Simulation summary

When GeTe (amorphous) is measured, the optical gap is 0.7 eV (amorphous). According to PBE0, cubic germanium(II) telluride in Fm-3m, no. 225 has a calculated bandgap energy of 0.98 eV. At the DFT-PBEsol level, Cu3PdN in Pm-3m, no. 221 shows a density of states within about 0.2 eV of the Fermi energy of 0.113 states/eV per atom. According to LAK, a nanosheet of HfMoTe4 has a calculated bandgap energy of 0.00 eV. At the MACE-MPA-0 (machine-learned potential) level, Mg4SnSiO8 in F-43m, no. 216 shows an incompressibility of 158 GPa. At the MACE-MPA-0 (machine-learned potential) level, Ti3Se4Te2 in P-3m1, no. 164 (remark: doubtful: it includes the strain energy of another functional's geometry) shows an enthalpy of formation of -0.93 eV per atom. At the DFT-HSE06 level, Y3InN4 in C2/m, no. 12 shows a calculated minimum direct band gap of 2.382 eV. At the DFT-r2SCAN level, LaYPt4Ga4 in P4mm, no. 99 shows a volume of 18.8 A^3/atom. Experiment gives GeSb2Te4 (R-3m) a = 4.252, c = 41.13 Å (21-layer polytype, powder, X-ray diffraction) and a density of 6.467 g/cm³ (stable, layered, calculated from lattice parameters). At the DFT-PBEsol level, GeSb2Te4 in R-3m shows a unit cell dimension a of 4.247 Å, a unit-cell parameter c of 38.83 Å, a theoretical density of 6.790 g/cm³, an average distance from each atom to its closest neighbor of 2.982 Å, a shortest bond length from Sb to its first coordination sphere of 3.018 Å and a longest Sb bond length in the first coordination shell of 3.135 Å. Experiment gives Ti (Im-3m) a volume of 17.68 Å³/atom (298 K, diffraction). According to AM05, titanium in Im-3m, no. 229 has a volume of 16.5 A^3/atom. According to DFT-PBEsol, BaSrHf2O6 in P4/mmm, no. 123 (ε_biax = +2% in the (100) plane) has a calculated minimum direct band gap of 3.685 eV. According to DFT-PBE, YLuSi2O7 in C2, no. 5 has a hole effective mass (harmonic mean over directions) of 2.671 m_0. According to DFT-PBE, LiMgPdSn-type RuFeCoSi has a mean Fermi speed of 3.589 10⁵ m/s and a max. atomic spin moment ms of 2.953 μ_B. According to PET-OMat-S (machine-learned potential), mercury thiochromite in Fd-3m, no. 227 (-3% strain along the [001] axis, no transverse cell relaxation) has an E_strain of 5.926 meV per atom and a uniaxial stress (+ tensile, − compressive) of -3.378 GPa. According to DFT-r2SCAN, TiSiC2 in P63mc, no. 186 (remark: doubtful: it includes the strain energy of another functional's geometry) has an enthalpy of formation of -0.23 eV per atom. According to rev-vdW-DF2, SrGeS3 in R3m, no. 160 has a calculated bandgap energy of 0.19 eV. At the PBE+D3(BJ) level, W3MoS2Se6 in Pm, no. 6 (-1.5% [010] uniaxial strain) shows a longest W bond length in the first coordination shell of 2.542 Å and a mean strain normal to the load axis of 0.250 %. According to DFT (LDA), Hf3Ru3BiAsP in P-6 (at 10 GPa) has a density of states within about 0.2 eV of the Fermi energy of 0.440 states/eV per atom. According to PET-OMat-S (machine-learned potential), Mn2Fe2PtNi3 in Amm2, no. 38 has an enthalpy of formation of -0.08 eV per atom. At the DFT-PBEsol level, Al4PAs2Sb in Pm, no. 6 shows a lowest zone-center optical phonon frequency (negative if imaginary) of 50.15 cm^-1. Measurements on Al2O3 (R-3c) find a bulk modulus of 253.5 GPa (295 K, Voigt-Reuss-Hill average of measured elastic constants). According to DFT-PBE, aluminum(III) oxide in Fdd2, no. 43 has an incompressibility of 192 GPa. At the DFT-PBEsol level, BaAl4 in I4/mmm, no. 139 shows a volume of 22.9 A^3/atom. At the DFT-r2SCAN level, ZrTaC2 in P4/mmm, no. 123 shows a volume of 12.0 A^3/atom. In the lab, NaBiS2 (alloy, Fm-3m) shows a band gap of 1.4 eV (nanostructure, optical absorption). At the HSE06@PBE level, sodium bismuth disulfide in Fddd, no. 70 shows a calculated bandgap energy of 1.17 eV. Measurements on GaP (F-43m) find a band gap of 2.27 eV (zincblende, 300 K). At the DFT-HSE06 level, zinc-blende gallium monophosphide shows a calculated bandgap energy of 2.28 eV. At the DFT-PBE level, PbHg4S5 in Imm2 (-1% biaxial strain in the (100) plane) shows a hole effective mass (harmonic mean over directions) of 1.710 m_0, an E_strain of 1.166 meV per atom and an average in-plane normal stress (+ tensile, − compressive) of -0.645 GPa. At the DFT-PBEsol level, TlScS2 in P63/mmc, no. 194 ((0001) biaxial strain, ε∥ = +2%, ε⊥ = 0) (remark: without LO-TO splitting) shows a maximum zone-center phonon frequency (no LO-TO splitting) of 343 cm^-1. At the PBE+D3(BJ) level, hafnium(IV) chloride in P2/c, no. 13 shows a static dielectric constant ε0 of 5.6. According to DFT-PBEsol, CdZnTe2 in P3m1, no. 156 (ε_biax = -3% in the (0001) plane) (remark: without LO-TO splitting) has a maximum zone-center phonon frequency (no LO-TO splitting) of 183 cm^-1. According to DFT-PBE, VCr2O6 in P-421m has a calculated bandgap energy of 0.00 eV. At the DFT-PBEsol level, YSc2N3 in P-3m1, no. 164 shows a unit cell dimension a of 3.256 Å, a unit-cell parameter c of 15.95 Å, a theoretical density of 5.008 g/cm³, an average distance from each atom to its closest neighbor of 2.287 Å, a shortest bond length from Y to its first coordination sphere of 2.366 Å and a longest Y bond length in the first coordination shell of 2.366 Å. According to HSE06@PBE, Sn2HfGeSi2N8 in Pm, no. 6 has a calculated bandgap energy of 2.91 eV. At the PET-MAD-S 1.6 (machine-learned potential) level, PbSi3C2Ge2 in P3m1, no. 156 shows a volume of 17.7 A^3/atom.